PBEsol run on ordered Hf₀.₂₅Zr₀.₇₅S₂ (space group Pmmm) finished: lowest zone-centre optic mode frequency (negative when imaginary) = -328.8 cm-1
PBEsol run on spinel magnesium indate (space group Fd3̄m) finished: ΔH_f = -1.97 eV atom⁻¹
MACE-MPA-0 (machine-learned potential) run on SrHgPBr (space group Pmm2) (remark: without LO-TO splitting) finished: maximum zone-center phonon frequency (no LO-TO splitting) = 320 cm-1
rigid-ion Morse (force field) run on ordered Ge₀.₂₅Si₀.₇₅O₂ (space group P3), biaxially strained by -0.5% in the (0001) plane finished: mean atomic volume = 17.5 Å^3/atom
LDA run on Sr3Sc3In2C2 (space group P-4m2) finished: mean atomic volume = 22.9 Å^3/atom
r2SCAN+D3(BJ) run on InAlPCl (space group R3m) (remark: doubtful) finished: hole effective mass (harmonic mean over directions) = 0.412 m₀
LDA run on Ca3NSb (space group Pm-3m) finished: mean atomic volume = 21.4 Å^3/atom; vs expt.: volume 22.87 Å³/atom (diffraction)
rVV10 run on 3R-MoSSe (space group R3m), -3% biaxial strain in the (0001) plane, other dimensions held finished: calculated lowest direct band-gap energy E_dir = 1.778 eV